Calculated properties

DFT-PBEsol predicts that HgCaAs (space group P-1, no. 2) has a volume of 25 Å³ per atom.
r²SCAN+rVV10 gives PtMn3N antiperovskite (remark: not the ground state) a net magnetic moment of 2.2 μB per atom.
DFT (LDA) predicts that TaGeAs (space group I4mm) (remark: without LO-TO splitting) has a highest zone-center phonon frequency of 247 cm⁻¹.
DFT (LDA) gives AlZr (space group P4/mmm, no. 123) a volume of 18 Å³ per atom.
DFT (r2SCAN) gives CdNbPd2 (space group P4/mmm) a density of states within about 0.2 eV of the Fermi level of 0.474 states/eV per atom and a mean Fermi velocity of 5.495 10⁵ m/s.
TM gives Au2Ag8InSb (space group C2/m) (remark: doubtful) a density of states within about 0.4 eV of the Fermi level of 0.247 states/eV per atom.
DFT-PBEsol predicts that La2C (space group P4/mmm, no. 123) has a bulk modulus of 64 GPa.
rigid-ion Morse (force field) predicts that Ba4Ge3O10 (space group I4/mmm, no. 139) (under uniaxial strain of -1.5% in the [110] direction) has an energy relative to the unstrained cell of 2.114 meV/atom and a uniaxial stress, positive in tension of -3.525 GPa.
DFT-PBEsol predicts that BaN3Cl (space group P21/m, no. 11) has a volume of 19 Å³ per atom.
DFT (r2SCAN) gives YLaIrZn (space group F-43m) a volume of 23 Å³ per atom.
MACE-MPA-0 (machine-learned potential) gives Cs4TlBr5 (space group I4) (+1% biaxial strain in the (001) plane) a volume of 49 Å³ per atom.
DFT (LDA) predicts that NiNbTi (space group I4mm, no. 107) has a density of states within about 0.2 eV of the Fermi level of 0.858 states/eV per atom and a mean Fermi velocity of 3.141 10⁵ m/s.
sX-LDA predicts that I3F (space group Cmc21, no. 36) has a calculated band gap of 1.5 eV.
DFT-PBEsol gives Co4MnEr (space group F-43m, no. 216) a lattice constant a of 6.791 Å, a density of 9.711 g/cm³ and a mean distance to the nearest neighbour of 2.529 Å.
SCAN+rVV10 predicts that Cd4TeS3 (space group P-43m, no. 215) has an energy of mixing from CdTe and CdS in the F-43m structure of 33.37 meV/atom.
DFT-PBEsol predicts that BiGaMg2O6 (space group R3, no. 146) has a static dielectric constant of 14.
hybrid DFT (HSE06) gives BiCd4 (space group P-3m1, no. 164) a calculated band gap of 0.0 eV.
PET-OMAD-S (machine-learned potential) predicts that AlB5N6 (space group R3, no. 146) has a shear modulus (Hill average) of 254.2 GPa, a Young's modulus (Hill average) of 603.8 GPa, an elastic constant C11 of 690.0 GPa, an elastic constant C12 of 184.7 GPa, an elastic constant C13 of 118.1 GPa and an elastic constant C33 of 679.5 GPa.
AM05 gives Au2ScYGe2 (space group P3m1, no. 156) a density of states within about 0.2 eV of the Fermi level of 0.257 states/eV per atom.
DFT-PBEsol predicts that In5Ti3 (space group Pmmm, no. 47) (remark: without LO-TO splitting) has a highest zone-center phonon frequency of 266 cm⁻¹.
SevenNet-l3i5 (machine-learned potential) gives Sc2Ni3Pt (space group R-3m) a lowest optical phonon at the zone centre (negative if imaginary) of 61.46 cm⁻¹.
PET-OMat-S (machine-learned potential) gives Mg5SSe4 (space group R3m, no. 160) (remark: without LO-TO splitting) a highest zone-center phonon frequency of 363 cm⁻¹.
DFT-PBEsol gives rhombohedral KNbO3 (space group R3m) (remark: without LO-TO splitting) a highest zone-center phonon frequency of 566 cm⁻¹. As measured, it has a highest zone-centre phonon of 600 cm⁻¹ (A1(TO) frequency).
DFT (r2SCAN) gives InRu2Y3 (space group P4/mmm, no. 123) ((110) biaxial strain, ε∥ = +2%, ε⊥ = 0) a lowest optical phonon at the zone centre (negative if imaginary) of 58.69 cm⁻¹.
PET-OMat-S (machine-learned potential) predicts that InPt2F8 (space group C2/m, no. 12) (under biaxial strain of +2% in the (010) plane) has an energy relative to the unstrained cell of 3.459 meV/atom and a mean in-plane stress, positive in tension of 1.632 GPa.
DFT (r2SCAN) gives Zn3Pt3Zr2Hf (space group Amm2, no. 38) a mean distance from Hf to its 11 nearest neighbours of 2.928 Å.
DFT-PBEsol predicts that CdNaAgSiS4 (space group I-4, no. 82) (at the lattice parameters of AgCuCdSiS4) has a lowest optical phonon at the zone centre (negative if imaginary) of -35.32 cm⁻¹, a mean electronic relative permittivity of 5.831, a long-wavelength refractive index (mean over directions) of 2.415 and a birefringence (extraordinary less ordinary index) of -0.086.
r²SCAN+rVV10 gives AlB2N3 (space group Cm, no. 8) (under biaxial strain of +2% in the (001) plane) an energy relative to the unstrained cell of 11.03 meV/atom and a mean in-plane stress, positive in tension of 10.32 GPa.
PBEsol+D3(BJ) gives Mg3BaO4 (space group Cmmm, no. 65) a calculated band gap of 2.1 eV.
vdW-DF3-opt2 predicts that InAl2NAs2 (space group P3m1) (+3% biaxial strain in the (0001) plane) has an energy relative to the unstrained cell of 17.64 meV/atom and a mean in-plane stress, positive in tension of 4.479 GPa.
DFT-PBEsol predicts that Ag2BaSiSe4 (space group I-42m, no. 121) (under biaxial strain of +0.5% in the (001) plane) has a volume of 25 Å³ per atom.
DFT (r2SCAN) gives BeRb2Cs2As2 (space group R-3m, no. 166) a mean electron effective mass of 0.30 electron masses.